Calculated properties

formula  symmetry  system  method  V/N [Å^3/atom]  observed
SrPbO2  Pmc21, no. 26  -  SCAN+rVV10  17.5  -
BaCu2GeS4  P3121, no. 152  pressurized to 2 GPa  AM05  20.6  BaCu2GeS4 (P31) at ambient pressure: volume 21.65 Å³/atom (diffraction)
LaO2  I4/mmm, no. 139  -  PBEsol  13.2  -
zinc blende gallium nitride  -  -  LDA  11.5  GaN (P63mc): volume 11.52 Å³/atom (diffraction)
Cd3Pt4In  I4/mmm, no. 139  -  PET-OMAD-S (machine-learned potential)  16.8  -
Y3CdAl3Ge2  P-62m, no. 189  -  r2SCAN+SOC  20.9  -
Be4CdTe5  I-4m2, no. 119  [001] axis strained uniaxially by -0.8%  HSE06  24.5  -
half-Heusler ScPtSb  -  -  optB88-vdW  22.0  -